Simulation summary

Compound & Space group & Functional & Result & measured \\
\hline
CdCr2S4 thiospinel & - & DFT-r2SCAN & largest atomic magnetic moment 2.81 Bohr magnetons; magnetisation μ0M 0.51 T; min(E_non-FM) − EFM 13 meV per magnetic atom & ordered moment = 3 μB (normal cubic spinel, single crystal, for Cr, 2 K, SQUID magnetometry), saturation moment per atom = 0.8571 μB \\
orthorhombic MnZr2O5 & Cmcm & r²SCAN+U & K0 159 GPa & - \\